A substitutional arsenic impurity at the nitrogen site (AsN) in YTiNO2 (#24) (substituted fraction x = 1/8) was studied in hybrid DFT (HSE06) (remark: doubtful: it includes the strain energy of another functional's geometry), where its ΔE_sub equals 4.61 eV.
Within r²SCAN+D4, BiSeCl (#62) is found to have a m_e* of 0.39 m0.
Zr3MoAl2N2 (#156) was studied in r²SCAN+SOC, where its N(E) within ~0.4 eV of E_F equals 0.416 states/eV per atom.
Within DFT (r2SCAN), Ba2TiS3Se (010) (#71) (d_slab = 7.3 Å) is found to have a γ_surf of 0.51 J/m².
A substitutional strontium impurity at the zirconium site (SrZr) (8-fold site) in Zr5Ge3 (#193) (substituted fraction x = 1/20) was studied in DFT (r2SCAN), where its N(E) within ~0.4 eV of E_F equals 0.522 states/eV per atom.
Within DFT-PBEsol, TaMn5Al4 (110) (#123) (d_slab = 8.4 Å) is found to have a workfunction of 4.73 eV.
A neutral platinum-site vacancy (VPt) in Pt3Te8 (#148) (33-atom host supercell) was studied in DFT (r2SCAN), where its average outward breathing displacement of the defect's nearest neighbours equals -0.048 Å and its maximum host-atom displacement equals 0.188 Å.
Within hybrid DFT (HSE06), a neutral ruthenium-on-germanium antisite defect (RuGe) (8-fold site) in Ru3PtNi3Ge4 (#156) (33-atom host supercell) is found to have a N(E) within ~0.4 eV of E_F of 0.521 states/eV per atom.
Within DFT-PBEsol, a neutral native manganese interstitial (Mn_i) in MnAu14Ge (#38) (32-atom host supercell) is found to have a N(E) within ~0.4 eV of E_F of 0.380 states/eV per atom, a spin polarization around the Fermi energy of -14.88 %, a total spin moment m_s of the cell of 11.5 μ_B and a largest atomic spin magnetic moment of 3.814 μ_B.
Within hybrid DFT (HSE06), the (100) surface of Ta2WTiC4 (I-4m2) (8.8 Å film) is found to have a calculated VBM–CBM gap of 0.00 eV.
Mo2Sb3 (#12) was studied in hybrid DFT (HSE06) (remark: doubtful: the average over energy may be far from the value at the Fermi level itself, and can even change the other way), where its N(E) within ~0.4 eV of E_F equals 0.328 states/eV per atom.
The (101) surface of Mg4HfAg5 (P4/mmm) (9.4 Å film) was studied in hybrid DFT (HSE06), where its calculated VBM–CBM gap equals 0.00 eV.
A neutral Sn vacancy (site 2 of 2) in Sn4PtS10 (P-3m1) (45-atom cell, from the pure elements) was studied in DFT (LDA) (remark: doubtful: it includes the strain energy of another functional's geometry), where its E_f equals 3.43 eV.
V3Au2 (110) (#139) (d_slab = 4.3 Å) was studied in DFT-PBEsol, where its workfunction equals 4.65 eV.
Within DFT (LDA), cubic CrN (remark: not the ground state) is found to have a N(E) within ~0.4 eV of E_F of 1.127 states/eV per atom, a spin polarization around the Fermi energy of 31.88 % and a largest atomic spin magnetic moment of 1.334 μ_B. As measured, it has an ordered moment of 2.4 μB (for Cr, in the orthorhombic phase below the Néel point, by neutron diffraction).
Within DD-r²SCANH+SOC, Ca2Mn3ReO16 (#8) is found to have a calculated VBM–CBM gap of 4.48 eV.
Within r²SCAN+D3(BJ), CdHgO2 (Pmmn) is found to have an average distance between Cd and its 2 nearest neighbours of 2.341 Å.
ScAg3As2O8 (#12) was studied in DFT-PBEsol, where its polycrystalline shear modulus in the Voigt-Reuss-Hill approximation equals 22.21 GPa, its VRH Young's modulus equals 62.15 GPa, its polycrystalline Poisson's ratio ν (Hill average) equals 0.399, its polycrystalline longitudinal elastic wave velocity v_l equals 4.772 km/s, its transverse wave speed c_T in a polycrystalline solid equals 1.955 km/s and its Debye temperature Θ_D from the average sound velocity equals 278.8 K.
Within EAM (force field), PtPd2Ag6 (#12) is found to have a polycrystalline shear modulus in the Voigt-Reuss-Hill approximation of 40.74 GPa, a VRH Young's modulus of 111.3 GPa, a polycrystalline Poisson's ratio ν (Hill average) of 0.366, a polycrystalline longitudinal elastic wave velocity v_l of 3.967 km/s, a transverse wave speed c_T in a polycrystalline solid of 1.824 km/s and a Debye temperature Θ_D from the average sound velocity of 243.3 K.
Li2PdI6 (#162) was studied in PET-OMAD-S+D3(BJ) (machine-learned potential) (remark: without LO-TO splitting), where its top zone-centre optical mode equals 290 1/cm.
Within MACE-MPA-0 (machine-learned potential), TiTaB3 (001) (#63) (d_slab = 9.2 Å) is found to have a γ_surf of 3.56 J/m².
Sr2Ir2InSi (#99) was studied in rev-vdW-DF2, where its N(E) within ~0.4 eV of E_F equals 0.482 states/eV per atom.
Within DFT (LDA), a neutral tin-site vacancy (VSn) in CdAl2SnO6 (#146) (40-atom host supercell) is found to have a total spin moment m_s of the cell of 4 μ_B and a largest atomic spin magnetic moment of 0.337 μ_B.
Within r²SCAN+D3(BJ)-ATM, a substitutional tin impurity at the indium site (SnIn) in Mg2Ag2In (#127) (substituted fraction x = 1/6) is found to have a ΔE_sub of 0.22 eV.